DFT results

MnMo3S8 (space group R-3m) was studied in r²SCAN+rVV10, where its net spin moment equals 0.15 Bohr magnetons per atom.

ordered Ga0.5Al0.5N (space group Pmmn) (+4.5% shear strain between [010] and [001]) was studied in DD-RSH-CAM, where its calculated band gap equals 4.02 eV.

Ti2AuNi3Al2 (space group P-4m2) was studied in r2SCAN, where its V/N equals 13.5 Å³ per atom.

SnTi3CGe3 (space group P3m1) was studied in SevenNet-0 (machine-learned potential), where its V/N equals 18.4 Å³ per atom.

Within r²SCAN+D3(BJ), fluorine (space group C2/m) (at 4.5 GPa) (remark: doubtful) is found to have a V/N of 11.1 Å³ per atom.

Within r²SCAN+D3(BJ), Cs2NaInBr2Cl4 (space group I4/mmm) is found to have a formation energy per atom of -1.96 eV atom⁻¹.

Within r²SCAN+D3(BJ), Sb2SnSe5 (space group P1) is found to have a calculated band gap of 1.58 eV.

Within r2SCAN, HfZr3C (space group Pm-3m) is found to have a V/N of 19.7 Å³ per atom.

Within r²SCAN+rVV10, Pt2AgZn (space group P4/mmm) (at 6 GPa) is found to have a V/N of 14.5 Å³ per atom.

Within r2SCAN, CdSe (space group R3m) is found to have a lowest q = 0 optical phonon frequency ν_opt (minus sign if imaginary) of 21.32 cm⁻¹.

Within PBEsol, Ag2CdSiSSe3 (space group Cm) (+2% biaxial strain in the (001) plane) (remark: without LO-TO splitting) is found to have a highest optical phonon frequency at Γ of 455 cm⁻¹.

ordered CdS0.8Se0.2 (space group R3m) was studied in HSE03, where its calculated band gap equals 1.49 eV.

MnFeAl2 (space group P4/mmm) (-1% biaxial strain in the (100) plane) was studied in r2SCAN, where its V/N equals 13.5 Å³ per atom.

Within r2SCAN, RuPdO2 (space group R-3m) is found to have a mean nearest-neighbor separation of 2.023 Å, a lattice constant a of 2.871 Å and a unit-cell edge length c of 19.29 Å.

orthorhombic iron diselenide (at 8 GPa) was studied in LDA, where its V/N equals 14.8 Å³ per atom. When FeSe2 (Pnnm) at ambient pressure is measured, the volume is 16.58 Å³/atom (diffraction).

Within OFR2, CuAgBr2Cl2 (space group C2) (remark: not the ground state) is found to have a net spin moment of 0.00 Bohr magnetons per atom.

Within HISS, Ca2NiPd (space group Immm) is found to have a calculated band gap of 0.00 eV.

ordered Rb0.5K0.5F (space group Fm-3m) was studied in AFQMC, where its E_coh equals 3.703 eV atom⁻¹.

Within PBEsol, BeOsPb (space group I4mm) (remark: without LO-TO splitting) is found to have a highest optical phonon frequency at Γ of 465 cm⁻¹.

CdY2PbO6 (space group R3) was studied in SevenNet-l3i5 (machine-learned potential), where its lowest q = 0 optical phonon frequency ν_opt (minus sign if imaginary) equals 86.74 cm⁻¹.

ordered Cd0.5Zn0.5PbAs2 (space group I-4) was studied in optB88-vdW, where its calculated band gap equals 0.00 eV.

Within r2SCAN, Na2LiNb3O6 (space group Cm) is found to have a harmonic average of the effective mass of holes over crystal directions of 0.725 m_0, a highest Γ-point phonon frequency of the simulation cell of 637.5 cm⁻¹ and an enthalpy of mixing ΔH_mix from the R3m end members LiNbO2 and NaNbO2 of 18.40 meV atom⁻¹.

Within PET-OMat-S (machine-learned potential), ScHfZnSn (space group P4mm) is found to have a G_Hill of 28.56 GPa, a modulus of elasticity (Hill average) of 76.71 GPa, a C11 of 115.2 GPa, a C12 of 63.03 GPa, a C13 of 67.56 GPa and a C33 of 106.6 GPa.

Within PBEsol, MgHgSeTe (space group R3m) is found to have a G_Hill of 13.56 GPa, a modulus of elasticity (Hill average) of 36.72 GPa, a C11 of 68.98 GPa, a C12 of 35.65 GPa and a C13 of 27.45 GPa.